crystal	symmetry	case	observed	theory	remark	result
Ni4SiGe3	Pm	-	-	LAK	-	DOS within ~0.2 eV of EF 0.263 states/eV per atom
γ-TiAl	P4/mmm	at 3 GPa	-	GGA-PBE	-	DOS within ~0.2 eV of EF 0.891 states/eV per atom; average Fermi velocity 3.709 10⁵ m/s
Al4N2PAs	No. 121	-	-	r²SCAN	-	DOS within ~0.2 eV of EF 0.123 states/eV per atom
Hf2CN	No. 166	-	-	r²SCAN	-	DOS within ~0.2 eV of EF 0.211 states/eV per atom; average Fermi velocity 9.460 10⁵ m/s
NiAs-type PtSb	P63/mmc	-2% biaxial strain in the (11-20) plane	-	revTPSS	-	DOS within ~0.2 eV of EF 0.444 states/eV per atom
WPtSe4	No. 10	at p = 0.5 GPa	-	r2SCAN+rVV10	-	DOS within ~0.2 eV of EF 0.515 states/eV per atom
Si5C3	No. 6	under uniaxial strain of +1% in the [100] direction	-	rev-vdW-DF2	-	DOS within ~0.2 eV of EF 0.129 states/eV per atom; strain energy 1.178 meV atom⁻¹; longitudinal stress in uniaxial tension (+) or compression (−) 2.912 GPa
Ni2CuSn	No. 40	-	-	GGA-PBE	-	DOS within ~0.2 eV of EF 0.580 states/eV per atom
LaZn2	No. 191	+0.75% shear, axes [1-100] and [0001]	-	WC	-	DOS within ~0.2 eV of EF 0.825 states/eV per atom; average Fermi velocity 4.032 10⁵ m/s
HfTe2	-	two-dimensional crystal	-	WC	-	DOS within ~0.2 eV of EF 0.248 states/eV per atom
C54 TiSi2	-	(001) in-plane biaxial strain of +3.6%, no out-of-plane cell relaxation	-	GGA-PBE	-	DOS within ~0.2 eV of EF 0.372 states/eV per atom; strain energy 34.55 meV atom⁻¹; average in-plane normal stress (+ tensile, − compressive) 9.783 GPa
TaP	No. 187	-	-	WC	-	DOS within ~0.2 eV of EF 0.152 states/eV per atom; average Fermi velocity 4.021 10⁵ m/s
MnFe3	P2/m	-	-	LDA (VWN)	-	DOS within ~0.2 eV of EF 1.171 states/eV per atom; average Fermi velocity 2.579 10⁵ m/s; spin polarisation in the vicinity of the Fermi level 36.83 %; largest local magnetic moment (spin contribution) 2.064 μ_B
In3Ga2AsSb4	R3m	-2.4% biaxial strain in the (0001) plane, other dimensions held	-	GGA-PBEsol	-	DOS within ~0.2 eV of EF 0.070 states/eV per atom; strain energy 13.21 meV atom⁻¹; average in-plane normal stress (+ tensile, − compressive) -2.932 GPa
PtNiSi	No. 216	at p = 5 GPa	-	revPBE	-	DOS within ~0.2 eV of EF 0.623 states/eV per atom; average Fermi velocity 6.563 10⁵ m/s
ordered Ta2.5Nb0.5Sb	No. 115	(001) biaxial strain, ε = -1%	-	LAK	-	DOS within ~0.2 eV of EF 0.326 states/eV per atom; strain energy 5.265 meV atom⁻¹; average in-plane normal stress (+ tensile, − compressive) -4.424 GPa
CuAlH4	No. 65	-	-	PBE+D4+U	-	DOS within ~0.2 eV of EF 0.011 states/eV per atom
PdCu2AuSn2	No. 107	-	-	GGA-PBE	-	DOS within ~0.2 eV of EF 0.312 states/eV per atom
Ag5In4Sn	Cm	+2% biaxial strain in the (010) plane	-	r2SCAN+D3(BJ)	-	DOS within ~0.2 eV of EF 0.316 states/eV per atom
L12 Ni3Al	-	at p = 12 GPa	Ni3Al (cubic Cu3Au type (L1_2), Pm-3m) at ambient pressure: ordered moment = 0.075 μB (for Ni, magnetisation)	LDA	doubtful: the smearing may have much effect on the result	DOS within ~0.2 eV of EF 1.083 states/eV per atom; average Fermi velocity 2.221 10⁵ m/s; largest local magnetic moment (spin contribution) 0.002 μ_B
Hf2CoNi3Si4	No. 21	-	-	GGA-PBE	-	DOS within ~0.2 eV of EF 0.522 states/eV per atom; spin polarisation in the vicinity of the Fermi level 1.42 %; largest local magnetic moment (spin contribution) 0.583 μ_B
LiMgH2	No. 123	-	-	LAK	-	DOS within ~0.2 eV of EF 0.197 states/eV per atom; average Fermi velocity 6.736 10⁵ m/s
Zr3Al	No. 194	-	-	MS2	-	DOS within ~0.2 eV of EF 0.849 states/eV per atom
TaSi3C2Ge2	P3m1	-	-	r²SCAN	-	DOS within ~0.2 eV of EF 0.248 states/eV per atom